Simulation summary

formula & space group & system & theory & remark & atomic volume [A^3/atom] & experiment \\
\hline
β-O7Si2Y2 & - & - & DFT-PBEsol & - & 13.0 & volume = 12.91 Å³/atom (100 K, diffraction) \\
GeSi5 & #12 & - & DFT-PBEsol & - & 20.5 & - \\
antiperovskite Mn3ZnC & Pm-3m & spins ferromagnetic & DFT-PBE & - & 11.6 & - \\
Nb2O5Rb & #65 & -0.75% biaxial strain in the (001) plane & DFT-r2SCAN & - & 12.6 & - \\
InGaN2 & Cm & +2.4% biaxial strain in the (010) plane & PET-OMAD-S (machine-learned potential) & - & 13.8 & - \\
Ge2HfO8Zr & #3 & -1% biaxial strain in the (100) plane & DFT-PBE & - & 12.8 & - \\
cubic BN & - & - & DFT-r2SCAN & - & 5.9 & volume = 5.91 Å³/atom (diffraction) \\
filled skutterudite CaOs4Sb12 & Im-3 & - & DFT-r2SCAN & - & 24.2 & - \\
Li8PbO6 & R-3 & - & DFT-PBEsol & - & 9.2 & volume = 9.24 Å³/atom (diffraction) \\
B4Rh5 & #194 & at 5 GPa & DFT-r2SCAN & - & 10.6 & B4Rh5 (P63/mmc) at ambient pressure: volume = 10.72 Å³/atom (diffraction) \\
Ge3Si3N8 & P-6 & - & DFT-PBE & - & 11.7 & - \\
Sr2ZrHfO6 & P4/mmm & - & DFT-PBE & - & 14.4 & - \\
Ti7V & #187 & +1% biaxial strain in the (0001) plane & MACE-MPA-0 (machine-learned potential) & - & 17.0 & - \\
Ge2N2O & #9 & +0.5% uniaxial strain along [010] & WC & - & 13.4 & unstrained Ge2N2O (Cmc21): volume = 13.68 Å³/atom (diffraction) \\
Sn3GeO8 & Immm & +0.5% biaxial strain in the (100) plane & DFT-r2SCAN & - & 11.5 & - \\
Mo3S4Se4W & #156 & +2% biaxial strain in the (0001) plane & r2SCAN+D3(BJ) & - & 19.8 & - \\
O4SiZr & #18 & - & MACE-MPA-0 (machine-learned potential) & - & 10.3 & O4SiZr (I41/amd): volume = 10.95 Å³/atom (diffraction) \\
Cu2O24P6TeTi3 & #146 & -3% biaxial strain in the (0001) plane & DFT-PBEsol & doubtful: the cell isn't fully relaxed & 12.3 & - \\
LiSb2 & Cmcm & - & PET-OMat-S (machine-learned potential) & - & 24.7 & - \\
AsB4P2Sb & #160 & - & SevenNet-l3i5 (machine-learned potential) & - & 13.7 & - \\
CHfNZr & #156 & -1.2% uniaxial strain along [1-100] & DFT-PBEsol & - & 12.0 & - \\
GaIn2Sb3 & #156 & - & PBE+D4 & - & 33.2 & - \\
CHfN5Ti5 & #8 & - & DFT-PBE & - & 10.1 & - \\
MgNi3O4 & #166 & at 6 GPa & MACE-MPA-0 (machine-learned potential) & - & 9.3 & - \\